Cu2SSiTe3Zn (Cm)
functional: r2SCAN
Si rms displacement from equilibrium along a, ⟨u_a²⟩^(1/2), at 298 K: 0.094 Å
rms vibrational amplitude of Si in the b direction at 298 K: 0.092 Å
r.m.s. amplitude of thermal vibration of Si along the c-axis at T = 298 K: 0.091 Å
Te rms displacement from equilibrium along a, ⟨u_a²⟩^(1/2), at 298 K: 0.098 Å
rms vibrational amplitude of Te in the b direction at 298 K: 0.095 Å
r.m.s. amplitude of thermal vibration of Te along the c-axis at T = 298 K: 0.097 Å

AgBaSb (P63/mmc), Mn_Ag, in the growth that favours it most
functional: r2SCAN+rVV10 with HSE06 band edges
ΔEf(q = +1) with the Fermi energy at the VBM: 0.56 eV
ΔEf(q = 0) with the Fermi energy at the VBM: 0.76 eV

CrTiV4 (P21/m)
functional: r2SCAN+SOC
MCA constant: 0.059 MJ/m³
magnetocrystalline energy: 0.0063 meV per magnetic atom

NaSe2Ti (R-3m)
functional: r2SCAN+SOC
μ_orb of Se (spins ∥ c): 0.004 Bohr magnetons

La4Co3Ni (Pmm2)
functional: r2SCAN
θCW: 525 K

Sb3Ti2Zr3 (P63/mcm)
functional: r2SCAN+SOC
MCA constant: -0.48 MJ/m³
magnetocrystalline energy: -0.25 meV per magnetic atom

AuBa6N (P-31m)
functional: r2SCAN+rVV10
EFG Vzz (Au): 25.3 ×10²¹ V/m²
electric field gradient asymmetry η at the gold nucleus: 0.00

AmCl6Cs2 (I4/mmm)
functional: r2SCAN+rVV10
valence-band hole effective mass within the ab plane: 3.6 m₀
m*h,∥c: 1.2 m₀

CdO2Zn (Pna21), Zn_i, in the growth that favours it most
functional: r2SCAN with HSE06 band edges
remark: further charges may be stable
defect formation energy with EF halfway between the VBM and CBM: -0.12 eV

SrSeO4 (strontium selenate) (Cmcm), at 300 K
functional: r2SCAN
percent 4-phonon contribution to τ⁻¹ of heat-carrying phonons: 12
wave-like tunneling share of κL in percent: 5

BaTiO3 (barium metatitanate) (Amm2), Ba_i, in the growth that favours it most
functional: r2SCAN with HSE06 band edges
remark: By its imaginary polar vibration the perfect crystal would distort at 0 K, and these numbers are for the undistorted form
ΔEf(q = +2) with the Fermi energy at the VBM: 1.98 eV
ΔEf(q = +1) with the Fermi energy at the VBM: 5.47 eV

La2O9SiTi2 (C2/m), Al_Ti, site 4g at 0 0.24 0, in the growth that favours it most
functional: r2SCAN with HSE06 band edges
defect formation energy with EF halfway between the VBM and CBM: 0.18 eV

α-germanium(II) telluride
functional: MS2, Reuss's bound, as under hydrostatic pressure
B0: 43 GPa
experiment: bulk modulus = 36.7 GPa (resonant ultrasound spectroscopy at room temperature)

α-V2O5 (Pmmn), O vacancy, site 4e at 0.25 0.1 0.49
functional: DD-RSH-CAM
remark: further charges may be stable
(+/2+) CTL above the VBM: 1.88 eV

AuAlTe2 (P42/m)
functional: r2SCAN+rVV10
EFG Vzz (Au): -47.9 ×10²¹ V/m²
electric field gradient asymmetry η at the gold nucleus: 0.15
magnitude of e²qQ/h at the Au site: 634 MHz
highest zero-field quadrupole resonance frequency of the Au nuclei: 318 MHz

LaFe2Si (R-3m)
functional: r2SCAN+SOC
μ_orb of Fe (spins ∥ c): 0.039 Bohr magnetons
μ_orb of Si (spins ∥ c): -0.003 Bohr magnetons
Fe orbital magnetic moment (spin quantization axis along a): 0.047 Bohr magnetons
Si orbital magnetic moment (spin quantization axis along a): 0.001 Bohr magnetons

AuPdSn6 (C2/m), 197Au Mössbauer spectrum
functional: r2SCAN
quadrupole splitting (QS) at the Au site: 0.60 mm/s
EFG Vzz (Au): 5.65 ×10²¹ V/m²
electric field gradient asymmetry η at the gold nucleus: 0.16

Sr6RuIr2O12 (C2/m)
functional: r2SCAN
absolute value of the spin moment μS at the Ir site (SOC included): 0.21 Bohr magnetons

Co5Pd (C2/m)
functional: r2SCAN+SOC
MCA constant: 0.70 MJ/m³
magnetocrystalline energy: 0.061 meV per magnetic atom
magnetic anisotropy field HK: 1.1 T
magnetic hardness parameter √(K/(μ₀M_s²)): 0.58
theoretical (BH)_max: 522 kJ/m³

Mn5PdPt4 (Pmmm)
functional: r2SCAN+SOC
MCA constant: 0.31 MJ/m³
magnetocrystalline energy: 0.056 meV per magnetic atom

hexagonal NbSi2(0001) grown on tetragonal NbAs(001)
functional: r2SCAN+rVV10
remark: the work of separation and contact potential missed their lab checks
separation work: 2.66 J/m^2
Φ(NbSi2) − Φ(NbAs): -0.23 eV

Br2I2Pa (Cmmm)
functional: r2SCAN+rVV10
magnetic moment per atom: 0.00 μB per atom

KMn(SO4)2 (P-1)
functional: r2SCAN+SOC
Mn orbital moment for magnetization along [−0.76 1 0.53]: -0.025 Bohr magnetons
Mn orbital moment for magnetization along [1 0.84 −0.29]: -0.004 Bohr magnetons

Cl6HgKY (P-31c)
functional: r2SCAN+rVV10
EFG Vzz (Y): -0.02 ×10²¹ V/m²

monoclinic SnNb2O6(11-1) with a tetragonal Bi2O2Se(103) overlayer
functional: r2SCAN+rVV10 with HSE06 band edges
conduction band lineup (Bi2O2Se measured from SnNb2O6): -1.88 eV

Ca3La (R-3m)
functional: r2SCAN
average Ca Bader charge: 0.42 e
average La Bader charge: -1.08 e

Mn2Ni7Y3 (R-3m)
functional: r2SCAN+SOC
μ_orb of Mn (spins ∥ c): 0.005 Bohr magnetons
Mn orbital magnetic moment (spin quantization axis along a): 0.018 Bohr magnetons

hexagonal Os(0001) grown on cubic SiC2N4(111)
functional: r2SCAN+rVV10
remark: this method failed a lab check: work of separation
separation work: 0.84 J/m^2

Cd3ZnO4 (Pmn21), interstitial H, in the growth that favours it most
functional: r2SCAN with HSE06 band edges
ΔEf(q = 0) with the Fermi energy at the VBM: 0.20 eV

BiF12Mg3Rb2 (R-3m)
functional: r2SCAN
volume: 16.1 Å³/atom

Cs3IrK2O6 (C2/m)
functional: r2SCAN
magnitude of e²qQ/h at the Ir site: 213 MHz
highest zero-field quadrupole resonance frequency of the Ir nuclei: 110 MHz

IrAuSn4 (P4/mmm), 197Au Mössbauer spectrum
functional: r2SCAN
quadrupole splitting (QS) at the Au site: -0.24 mm/s
EFG Vzz (Au): -2.22 ×10²¹ V/m²
electric field gradient asymmetry η at the gold nucleus: 0.00